Rh₃Zr₃Hf₂ (Immm, No. 71), (010) surface plane, d_slab = 11.7 Å by DFT-r2SCAN => work function Φ 4.01 eV
rubidium iron molybdate (P-3, No. 147), (10-10) surface plane, d_slab = 14.8 Å by DFT-HSE06 (remark: not the ground state) => highest spin moment of any atom 4.195 μ_B
ZnYPS, arsenic dopant on a sulfur site in a sheet, 1 in every 8 substituted by r2SCAN+D3(BJ)-ATM => total spin magnetic moment of the cell 1 μ_B, highest spin moment of any atom 0.479 μ_B
fluorite-type Ga₂Pt by DFT-r2SCAN => atomic volume 17.4 A^3/atom; vs experimental value: volume = 17.21 Å³/atom (diffraction)
ordered Ga₀.₅Al₀.₂₅In₀.₂₅Te₀.₁₂₅Se₀.₃₇₅S₀.₅ (Cm, No. 8) by rev-vdW-DF2 => calculated VBM–CBM gap 0.74 eV
AgRh₂Zr₂ (P4/mbm, No. 127) by DFT-PBEsol => C44 59.54 GPa, ν_VRH 0.349, longitudinal acoustic velocity (polycrystalline average) 4.971 km/s, transverse sound velocity vt of the polycrystalline aggregate 2.392 km/s, elastic Debye temperature θD 307.3 K
In₄CaSr₂O₉ (R32, No. 155) by SevenNet-0+D3(BJ) (machine-learned potential) => atomic volume 14.6 A^3/atom
Pd₈As₂P (P-1, No. 2), neutral missing palladium atom (11-fold site), 33-atom simulation cell by BEEF-vdW => mean density of states in a window of roughly ±0.4 eV centred on EF 0.371 states/eV per atom
Cd5ZnSe4Te2 (Cm), neutral Cd vacancy (site 4 of 5), 36-atom cell, from the pure elements by DFT-r2SCAN => formation energy E_f 3.43 eV
BiMgBaF (P4/nmm, No. 129), (100) surface plane, d_slab = 13.9 Å by DFT-r2SCAN => E_vac − E_CBM 2.13 eV
Fe₅Mn₃ (R-3m, No. 166), copper dopant on an iron site (site 3 of 3), 20% Cu-doped by DFT (LDA) => mean density of states in a window of roughly ±0.4 eV centred on EF 1.562 states/eV per atom, total spin magnetic moment of the cell 0.000 μ_B, highest spin moment of any atom 0.000 μ_B
Ti₂CoGe₂ (P4/mbm, No. 127), (100) surface plane, d_slab = 9.1 Å by DFT (LDA) => work function Φ 3.93 eV
SnPdSc (P-62c, No. 190), neutral scandium on the palladium site (10-fold site), 36-atom simulation cell by rMS-RPBEl => mean density of states in a window of roughly ±0.4 eV centred on EF 0.465 states/eV per atom
ytterbium pyrosilicate, slab cut parallel to the (110) plane, ~11 Å thick, outermost O replaced by Se by DFT-HSE06 (remark: 4f levels left out) => E_vac − E_CBM 2.72 eV
MgZn3S4 (I-42m), Cl substituting for S, 1 in 16 by MACE-MPA-0 (machine-learned potential) => substitution energy E_sub -0.01 eV
In₃AlSbTe₃ (Immm, No. 71) by DFT-r2SCAN => mass per unit volume 6.392 g/cm^3, mean distance to the closest neighbouring atom 2.954 angstrom, a 6.091 angstrom, unit-cell parameter b 6.161 angstrom, lattice parameter c 12.13 angstrom, mean nearest-neighbour (NN) distance of indium for a coordination number of 6 3.073 angstrom
double perovskite ReCoBa₂O₆ by vdW-DF2 (remark: not the ground state) => highest spin moment of any atom 2.186 μ_B
Zr4S7Se (Cm), sheet, 3 layers by r2SCAN+D3(BJ) => E_vac − E_CBM 5.32 eV
Rb2Na2Pb4SbAs3 (Cm) by DFT-r2SCAN => longitudinal acoustic velocity (polycrystalline average) 2.639 km/s, transverse sound velocity vt of the polycrystalline aggregate 1.492 km/s, elastic Debye temperature θD 153.8 K
TaWMo2 (Imm2), (010) surface, 9.0 Å film by EAM (force field) => E_surf 2.27 J m⁻²
HfSnS₃ (Pnma, No. 62) by DFT-r2SCAN => me* 0.69 m₀
YKTe₂ (R-3m, No. 166), antimony dopant on a tellurium site, 1 in every 14 substituted by DFT-r2SCAN => substitution energy E_sub 2.55 eV
SrAg2Zn (R3m), (11-20) surface, 6.8 Å film by DFT-PBEsol (remark: doubtful: the cells may differ in a second way, such as a distortion that only some of them made, so their differences needn't come from the stated change) => work function Φ 3.06 eV
brownmillerite C2A, rhodium dopant on an aluminum site (4-fold site), 1 in every 8 substituted by DFT-r2SCAN => total spin magnetic moment of the cell 2 μ_B, highest spin moment of any atom 1.122 μ_B
SnTeS4 (Pmn21), sheet, 4 layers by r2SCAN+D3(BJ) => directional harmonic mean hole mass ⟨1/mh*⟩⁻¹ 0.561 m₀
ordered Ta₀.₇₅Nb₀.₂₅P (Pmm2, No. 25), neutral missing phosphorus atom (site 2 of 4), 32-atom simulation cell by DFT-HSE06 => mean density of states in a window of roughly ±0.4 eV centred on EF 0.216 states/eV per atom
cadmium indium oxide (I4₁/amd, No. 141), hafnium dopant on a cadmium site, 1 in every 4 substituted by DFT-r2SCAN => a 6.549 angstrom, lattice parameter c 9.315 angstrom, average distance from the impurity site to the 4 nearest atoms 1.984 angstrom, relative change in mean atomic volume 1.773 %
CaI2, sheet by DFT-r2SCAN => IP 7.07 eV
SnPb₄S₄Te (R3m, No. 160), (11-20) surface plane, d_slab = 4.2 Å by WC (remark: doubtful: it includes the strain energy of another functional's geometry) => E_surf 0.25 J m⁻²
ReVMo₂S₈ (Cm, No. 8), nitrogen dopant on a sulfur site (site 6 of 8), 1 in every 16 substituted by vdW-DF-cx => mean density of states in a window of roughly ±0.4 eV centred on EF 0.294 states/eV per atom
nickel tantalate (P4₂/mnm, No. 136), ruthenium dopant on a nickel site, 1 in every 4 substituted by DFT-r2SCAN => a 4.761 angstrom, lattice parameter c 9.020 angstrom, average distance from the impurity site to the 6 nearest atoms 2.093 angstrom, relative change in mean atomic volume 0.717 %
InSiS₃, neutral missing indium atom in a sheet, 30-atom simulation cell by DFT-HSE06 (remark: doubtful) => work function Φ 5.74 eV